Task: estimate the DFT (r2SCAN) result for Na3AlP2 in C2/c.
Answer: V/N 22 A^3/atom
Measurements on Na3AlP2 (Ibam) find a volume of 22.63 Å³/atom (diffraction).

Task: estimate the DFT (PBEsol) result for tetragonal InAlP₂ in No. 115 (+0.5% axial strain in the [001] direction).
Answer: V/N 23 A^3/atom

Task: estimate the GFN1-xTB (tight binding) result for orthorhombic W₂S₃Se in No. 25.
Answer: V/N 17 A^3/atom

Q: What does DFT (PBE) give for tetragonal Ba₂Cd₂BiAsF₂ in No. 99 ((001)-plane biaxial strain: -1%)?
A: The V/N is 26 A^3/atom.

Q: What does DFT (r2SCAN) give for trigonal TiSi₅C₆ in No. 156?
A: The V/N is 11 A^3/atom.

Q: What does DFT (PBEsol) give for rocksalt LaAs in No. 225 (pressure: 1 GPa)?
A: The V/N is 28 A^3/atom.
Measurements on LaAs (Fm-3m) at ambient pressure find a volume of 29.09 Å³/atom (diffraction).

Task: estimate the DFT (PBE) result for trigonal TiNbVN₃ in No. 156 ((11-20)-plane biaxial strain: +1.6%).
Answer: V/N 10 A^3/atom

Task: estimate the SCAN result for PbAl2ZrO6 in P4/mmm.
Answer: V/N 10 A^3/atom

Task: estimate the DFT (PBE) result for fluorite-type NiSi₂.
Answer: V/N 13 A^3/atom
In the lab, NiSi2 (Fm-3m) shows a volume of 13.17 Å³/atom (diffraction).

Task: estimate the DFT (PBE) result for Co4Nb4Ge7 in I4/mmm.
Answer: V/N 14 A^3/atom

Q: What does DFT (r2SCAN) give for monoclinic Nb₃Ru₃SnGeSi₂ in No. 6?
A: The V/N is 17 A^3/atom.

Task: estimate the SCAN result for trigonal BaAlSiH in No. 156.
Answer: V/N 21 A^3/atom